Computed values

At the PBEsol level, paraelectric LiNbO₃ (-1.5% biaxial (112̄0) strain at constant perpendicular cell length) shows a computed smallest direct gap of 2.670 eV. Experiment gives unstrained LiNbO3 (R3c) a smallest direct gap of 3.8 eV (single crystal, optical absorption). At the PBEsol level, Ba₂ZrTiO₆ (Fm3̄m) shows a volume of 14 Å³/atom. At the PBEsol level, Sr₂TiZrO₆ (P4/mmm) (at 2 gigapascals) shows a volume of 13 Å³/atom. According to MS2, an isolated sheet of ZrS₂ has a computed band gap of 1.5 eV. At the RPBE level, InGaAsSb (P3m1) (-0.8% (101̄0) biaxial strain) shows a computed band gap of 0.0 eV. According to LDA, Si₈CGe₇ (C2) (+1.5% biaxial (001) strain at constant perpendicular cell length) has a mean electron effective mass of 0.28 m_e. At the PET-OMAD-S (machine-learned potential) level, Sc₅InN₆ (P2/m) (remark: without LO-TO splitting) shows a highest zone-center phonon frequency of 638 cm-1. At the SevenNet-0 (machine-learned potential) level, Sn₃Si₄C₅Ge₂ (Cm) (-2.4% (001) biaxial strain) shows a volume of 15 Å³/atom. At the r2SCAN level, TaWMoSi₆ (Cm) (remark: doubtful: it includes the strain energy of another functional's geometry) shows a formation energy of -0.4 eV/atom. At the PBEsol level, MnGe (P2₁3) (-0.75% (001) biaxial strain) shows a net magnetic moment of 0.9 μB/atom. Experimentally, unstrained MnGe (cubic B20 (FeSi type), P213) has a saturation moment per atom of 1 μB (ceramic, high-field magnetisation). According to PBEsol, LuCu₂Li (Fm3̄m) (keeping the LuCu₂In lattice) has a lowest optical phonon at the zone centre (negative if imaginary) of 84.08 cm⁻¹. According to rev-vdW-DF2, MnNbI₆ (P3̄1m) has a formation energy of -0.8 eV/atom. According to PBE, ordered In₀.₅Al₀.₅N (P3m1) (at 1.5 gigapascals) has a computed smallest direct gap of 0.917 eV. When In0.5Al0.5N (alloy, wurtzite, P63mc) is measured, the optical gap is 2.56 eV (film, sputtered on sapphire, degenerate n-type 10^20-10^21 cm-3, Burstein-Moss shifted). At the PBE+U level, LiMnSnO₄ (Imma) shows a volume of 12 Å³/atom. At the rigid-ion Morse (force field) level, Zn₂ZrTiO₆ (C2/m) shows a volume of 12 Å³/atom. At the GFN1-xTB (tight binding) level, Si2GeSn (P3m1) (+2.4% biaxial strain in the (11-20) plane, other dimensions held) shows an energy relative to the unstrained cell of 12.72 meV/atom and a mean in-plane stress, positive in tension of 3.202 GPa. According to PBEsol, stannite-type Cu₂MnSnS₄ (+1% (110) biaxial strain) has a net magnetic moment of 0.6 μB/atom. Experimentally, unstrained Cu2MnSnS4 (I-42m) has a saturation moment per atom of 0.5875 μB (in a saturating field, 1.4 K, vibrating-sample magnetometry). According to r2SCAN+D3(BJ), ordered AlP₀.₇₅As₀.₂₅ (Cm) (remark: doubtful) has a mean electron effective mass of 0.32 m_e. According to r2SCAN+D3(BJ), AlB₇N₈ (Cm) (at 2 gigapascals) has a lattice constant a of 13.47 Å, a lattice constant b of 2.552 Å, a lattice constant c of 8.887 Å, a density of 2.480 g/cm³, a mean distance to the nearest neighbour of 1.454 Å and a shortest distance from B to its first shell of neighbours of 1.379 Å. According to PBE+U, CoNi₃Ge₂O₈ (Pmc2₁) has a volume of 11 Å³/atom. At the GW (G₀W₀@PBE) level, K2NiF4-type Ca₂SiO₄ shows a computed smallest direct gap of 7.365 eV. At the r2SCAN level, CaSrO4 (I422) (-1.5% uniaxial strain along [001]) shows a volume of 12 Å³/atom. At the PET-OMat-S (machine-learned potential) level, HfWN₂ (P6̄m2) shows a bulk modulus of 307 GPa. According to PET-MAD-S 1.6+D3(BJ) (machine-learned potential), Bi₈Te₉ (R3̄m) (+0.75% (0001) biaxial strain) has an energy relative to the unstrained cell of 0.544 meV/atom and a mean in-plane stress, positive in tension of 0.340 GPa.